HfNiGe2 (Pmn21)
functional: LAK
density of states within about 0.2 eV of the Fermi energy: 0.357 states/eV per atom

tetragonal ordered CdS₀.₅Se₀.₅ (P4̄m2, No. 115), -3% biaxial strain parallel to (001)
functional: r²SCAN
average volume per atom: 26.7 A^3/atom

Sn2S3Se (P3m1)
functional: LDA
computed Eg^dir: 0.882 eV

tetragonal ordered CdS₀.₅Te₀.₅ (P4̄m2, No. 115)
functional: PBE+D3
second-order elastic constant C33: 56.35 GPa
second-order elastic constant C44: 16.18 GPa
ν_VRH: 0.375
isotropic aggregate VP: 3.484 km/s
speed of sound (shear waves, polycrystal): 1.558 km/s
θD from elastic constants: 168.9 K

hexagonal TaSiC₂ (P6₃mc, No. 186)
functional: GGA-PBE
formation energy from the elements: 0.07 eV per atom

cubic CaLaTa₂O₆ (Fm3̄m, No. 225)
functional: GGA-PBE
average volume per atom: 13.3 A^3/atom

Sr3P4 (Fdd2)
functional: GGA-PBEsol
average volume per atom: 25.2 A^3/atom
measured: volume = 25.90 Å³/atom (diffraction)

PdSn (Pnma), +1% biaxial strain in the (100) plane
functional: GGA-PBEsol
density of states within about 0.2 eV of the Fermi energy: 0.244 states/eV per atom
average of the two in-plane principal stresses (tension taken as positive): 1.053 GPa